| Compound | Space group | System | Theory | Remark | Result | experiment |
|---|---|---|---|---|---|---|
| MgZnO2 | Pmn21 | - | hybrid DFT (HSE06) | - | theoretical E_g (direct) 3.346 eV | MgZnO2 (alloy, P63mc): band gap = 4.5 eV (film) |
| ordered SrHf0.5Ti0.5O3 | I4/m | (001)-plane biaxial strain: +3.6% | PET-OMat-S (machine-learned potential) | - | elastic strain energy 28.75 meV atom⁻¹; average in-plane stress (σ_xx + σ_yy)/2 (tensile > 0) 9.323 GPa | - |
| GaB2P3 | P3m1 | - | PET-MAD-S 1.6 (machine-learned potential) | - | atomic volume 14.3 Å³ per atom | - |
| TiCrCAs | R3m | - | DFT-LDA | - | density of electronic states g(E) within roughly 0.4 eV on either side of the Fermi level 0.772 states/eV per atom | - |
| MgNaAs | P4/nmm | - | PBE+D3(BJ) | - | atomic volume 22.4 Å³ per atom | volume = 23.18 Å³/atom (diffraction) |
| ordered W0.5Mo0.5Se2 | P-6m2 | under uniaxial strain of -2.25% in the [0001] direction | PBE+D3(BJ) | without LO-TO splitting | highest-frequency Γ mode without LO–TO splitting 350 cm^-1 | - |
| Pt3FeZr2 | R-3m | - | DFT (PBE) | doubtful: it includes the strain energy of another functional's geometry | formation energy from the elements -0.70 eV/atom | - |
| AuSbS2 | R3m | - | DFT (PBEsol) | without LO-TO splitting | highest-frequency Γ mode without LO–TO splitting 331 cm^-1 | - |
| Cu3AgNi2 | Pm | (001)-plane biaxial strain: +1.2% | EAM (force field) | - | elastic strain energy 1.837 meV atom⁻¹; average in-plane stress (σ_xx + σ_yy)/2 (tensile > 0) 1.863 GPa | - |
| WNbO4 | P-6m2 | - | vdW-DF-cx | - | density of electronic states g(E) within roughly 0.2 eV on either side of the Fermi level 0.423 states/eV per atom | - |
| NiNb7Si8 | Pm | - | DFT (r2SCAN) | - | formation energy from the elements -0.52 eV/atom | - |
| HfZrTi2Si4 | Pm | - | PET-OMAD-S (machine-learned potential) | - | bulk modulus 143 GPa | - |
| α-Zr | P63/mmc | +1% uniaxial strain along [0001] | PET-OMAD-S (machine-learned potential) | without LO-TO splitting | highest-frequency Γ mode without LO–TO splitting 157 cm^-1 | - |
| CdMn3Te4 | P-3m1 | - | DFT (PBE) | not the ground state | lattice parameter along the a axis 4.240 Å; c lattice constant 12.71 Å; ρ_calc 6.610 g/cm3; mean nearest-neighbor separation 2.893 Å; smallest first-neighbour distance of manganese 2.849 Å; first-shell Mn bond distance (max.) 2.966 Å | - |
| Sc2InAlN4 | R-3m | - | DFT (PBE) | doubtful: it includes the strain energy of another functional's geometry | formation energy from the elements -1.08 eV/atom | - |
| Ni2HfTiO6 | R3 | - | DFT (r2SCAN) | - | lattice parameter along the a axis 5.158 Å; c lattice constant 13.77 Å; ρ_calc 6.904 g/cm3; mean nearest-neighbor separation 1.965 Å; smallest first-neighbour distance of nickel 2.026 Å; first-shell Ni bond distance (max.) 2.136 Å | - |
| ordered Al0.5In0.5N | R3m | (0001)-plane biaxial strain: +2% | DFT (PBEsol) | - | lattice parameter along the a axis 3.367 Å; c lattice constant 16.23 Å; ρ_calc 5.310 g/cm3; mean nearest-neighbor separation 1.965 Å; smallest first-neighbour distance of indium 2.114 Å; first-shell In bond distance (max.) 2.180 Å | - |
| NbTaO5 | Pmn21 | under uniaxial strain of +2% in the [001] direction | HSE06@PBE | - | theoretical band gap 4.04 eV | - |
| GaCuO2 | P3m1 | P = 6 GPa | SevenNet-l3i5 (machine-learned potential) | - | atomic volume 11.8 Å³ per atom | GaCuO2 (R-3m) at ambient pressure: volume = 11.32 Å³/atom (diffraction) |
| K2Li2AsBr | R3m | at 1 GPa | DFT (PBEsol) | - | atomic volume 30.6 Å³ per atom | - |
| Al2GaIn3N6 | P3m1 | under uniaxial strain of +0.8% in the [11-20] direction | DFT (PBE) | - | elastic strain energy 0.491 meV atom⁻¹; uniaxial stress σ (positive in tension) 1.535 GPa | - |
| NbP | I41md | - | PET-OMat-S (machine-learned potential) | - | atomic volume 16.2 Å³ per atom | - |
| Zn3La2Sb4 | P-43m | P = 1 GPa | rSCAN | - | theoretical E_g (direct) 1.062 eV | - |
| InSb3S6 | R3m | - | PBE+D3(BJ) | - | ρ_calc 4.797 g/cm3; mean nearest-neighbor separation 2.671 Å; lattice parameter along the a axis 3.871 Å; c lattice constant 53.82 Å; mean distance between the S site and its first-shell neighbors 2.743 Å | - |
| SrCo2As2 | I4/mmm | - | DFT (r2SCAN) | - | atomic volume 18.1 Å³ per atom | - |
| ordered Cd0.5Mg0.5BrI | Pmm2 | under +2.4% shear between [010] and [001] | PET-OMat-S+D3(BJ) (machine-learned potential) | - | elastic strain energy 0.470 meV atom⁻¹; shear component of the stress tensor 0.170 GPa | - |
| ordered Hg0.5Zn0.5S | P63mc | - | MACE-MPA-0+D3(BJ) (machine-learned potential) | - | formation energy from the elements -0.50 eV/atom | - |
| Al3As2Sb | P3m1 | - | DFT-LDA | - | bulk modulus 67 GPa | - |
| NbReS3Te | P3m1 | - | PBE+D3(BJ) | - | ρ_calc 7.082 g/cm3; mean nearest-neighbor separation 2.480 Å; lattice parameter along the a axis 3.347 Å; c lattice constant 12.15 Å; mean distance between the niobium site and the 3 closest atoms 2.438 Å | - |
| CoPt2NiSi4 | Pm | at 3 GPa | MS2 | - | theoretical band gap 0.00 eV | - |
| PbAl2SrO6 | P4/mmm | P = 3 GPa | DFT (PBEsol) | - | density of electronic states g(E) within roughly 0.2 eV on either side of the Fermi level 0.533 states/eV per atom | - |
| Cu6MoZr | Pmm2 | - | DFT (PBE) | - | ρ_calc 8.582 g/cm3; mean nearest-neighbor separation 2.578 Å; lattice parameter along the a axis 4.321 Å; lattice parameter b 5.752 Å; c lattice constant 4.425 Å; mean distance between the copper site and the 12 closest atoms 2.695 Å | - |